DFT results

Q: What does HSE03 give for Ga2InAs3 (I-4m2)?
A: The calculated minimum vertical band gap is 0.758 eV.

Task: estimate the PBE result for TlAgTe (Pnma) ((001) biaxial strain, ε_∥ = +1.6%, ε_⊥ = 0).
Answer: strain-induced change in total energy 3.192 meV atom⁻¹ and mean biaxial stress (tension positive) 1.074 GPa

Task: estimate the PBEsol result for W3TaC2N2 (Pmm2).
Answer: enthalpy of formation -0.58 eV atom⁻¹

Q: What does PET-OMat-S (machine-learned potential) give for Ta3Nb2C5 (C2/m) (+1.2% biaxial strain in the (001) plane)?
A: The strain-induced change in total energy is 5.788 meV atom⁻¹ and the mean biaxial stress (tension positive) is 6.816 GPa.

Task: estimate the r²SCAN result for SnZnAc2 (Fm-3m).
Answer: volume 32.4 Å3/atom

Q: What does WC give for Cu (Fm-3m)?
A: The D(E_F) is 0.309 states/eV per atom and the ⟨v_F⟩ is 10.77 10⁵ m/s.

Q: What does PBE give for Hf3GeO8 (P-43m) (-1% biaxial strain in the (111) plane)?
A: The volume is 10.7 Å3/atom.

Task: estimate the r²SCAN result for face-centered cubic palladium.
Answer: electronic DOS in a window of about ±0.2 eV centered on the Fermi energy 2.076 states/eV per atom, ⟨v_F⟩ 2.879 10⁵ m/s, arithmetic mean of the Voigt and Reuss shear moduli 41.22 GPa, isotropic Young's modulus in the Voigt–Reuss–Hill (VRH) scheme 115.2 GPa, single-crystal elastic constant C11 215.0 GPa and single-crystal elastic constant C12 171.6 GPa
Experimentally, it has a shear modulus of 43 GPa (polycrystal, 298 K, coarse-grained, ultrasonic), a Young's modulus of 113 GPa (291 K), a C11 of 227.1 GPa (single crystal, 300 K) and a C12 of 176 GPa (cubic, single crystal, 298 K, adiabatic).

Q: What does PET-MAD-S 1.6 (machine-learned potential) give for Al7As2Sb5 (R3m) (remark: without LO-TO splitting)?
A: The highest Γ-point phonon frequency is 358 cm⁻¹.

Q: What does RPBE give for W3TaN4 (P-3m1)?
A: The electronic DOS in a window of about ±0.2 eV centered on the Fermi energy is 0.298 states/eV per atom.

Task: estimate the PET-OMAD-S (machine-learned potential) result for PdHfGe (P4/nmm).
Answer: volume 17.6 Å3/atom

Task: estimate the PBEsol result for LuBiAl2O6 (P4/mmm).
Answer: volume 10.2 Å3/atom

Task: estimate the PBEsol result for rock-salt HfC (Fm-3m) (remark: without LO-TO splitting).
Answer: highest Γ-point phonon frequency 452 cm⁻¹

Task: estimate the SCAN result for LiHgSnSb2 (P-4m2) (remark: doubtful: it includes the strain energy of another functional's geometry).
Answer: enthalpy of formation -0.10 eV atom⁻¹

Q: What does PBEsol give for SnHfZn2O6 (R3) (at 4 GPa)?
A: The calculated energy gap is 2.75 eV.

Q: What does r²SCAN give for SiO2 (P6222) (-2% biaxial strain in the (10-10) plane)?
A: The volume is 13.4 Å3/atom.
Measurements on unstrained SiO2 (P6222) find a volume of 13.23 Å³/atom (diffraction).

Task: estimate the LDA result for Fe2Ni4GeSi (P4/mmm) (+2% biaxial strain in the (001) plane, other dimensions held).
Answer: magnetization M 0.68 μB/atom

Q: What does LDA give for GaB3N3As (Pmm2)?
A: The electronic DOS in a window of about ±0.2 eV centered on the Fermi energy is 0.157 states/eV per atom.

Task: estimate the SevenNet-l3i5 (machine-learned potential) result for α-cristobalite germania.
Answer: volume 15.8 Å3/atom
In experiments on GeO2 (P42/mnm), the volume is 9.26 Å³/atom (diffraction).

Task: estimate the PBE result for ordered Sn0.25Si0.25Ge0.5 (P3m1).
Answer: volume 25.8 Å3/atom

Q: What does HSE06 give for anatase-type zirconium dioxide?
A: The calculated energy gap is 5.54 eV.
In experiments on ZrO2 (phase not stated), the band gap is 5.8 eV (gate oxide).

Q: What does PBEsol give for GeSi2 (Imm2) (biaxial ε_∥ = +1.6%, (001) plane)?
A: The strain-induced change in total energy is 4.958 meV atom⁻¹ and the mean biaxial stress (tension positive) is 2.379 GPa.

Q: What does MACE-MPA-0 (machine-learned potential) give for PdPtNi2O4 (C2/m) (-2.4% biaxial strain in the (100) plane)?
A: The strain-induced change in total energy is 9.653 meV atom⁻¹ and the mean biaxial stress (tension positive) is -6.433 GPa.

Q: What does PBE give for FeMnAs (P-62m) (at 6 GPa)?
A: The electronic DOS in a window of about ±0.2 eV centered on the Fermi energy is 0.524 states/eV per atom, the spin polarisation of the electronic states near the Fermi level is -66.04 % and the maximum local spin moment is 2.897 Bohr magnetons.
When FeMnAs (Cu2Sb type, P4/nmm) at ambient pressure is measured, the ordered moment is 3.6 μB (for Mn, M(II) site, mainly Mn).